Calculated properties

Crystal, Symmetry, Theory, Remark, Result, measured
matlockite PbClF, -, r2SCAN meta-GGA, -, average volume per atom 20 Å^3/atom, volume 20.31 Å³/atom (diffraction)
BaNdGaO4, P2_12_12_1, r2SCAN meta-GGA, without LO-TO splitting, maximum zone-center phonon frequency (no LO-TO splitting) 706 cm-1, -